Simulation summary

ordered Zn<sub>0.5</sub>Cd<sub>0.5</sub>Ge<sub>0.5</sub>Si<sub>0.5</sub>O<sub>3</sub> in R3, #146; HSE06 hybrid DFT; calculated VBM–CBM gap: 3.93 eV
Janus SnSSe in P3m1, #156; HSE06@PBE; calculated VBM–CBM gap: 1.41 eV [measured: SnSSe (alloy, P-3m1): band gap = 1.59 eV (nanostructure, diffuse reflectance)]
KCl, film with its surfaces parallel to the (110) planes, about 8 Å thick, with sodium in place of the outermost potassium; PW91; calculated VBM–CBM gap: 3.41 eV
orthorhombic SiP<sub>2</sub> in Pbam, #55, 2D sheet, 1-layer-thick film; HSE06@PBE; calculated VBM–CBM gap: 2.26 eV [measured: bulk SiP2 (Pbam): optical gap = 1.89 eV (300 K, optical absorption)]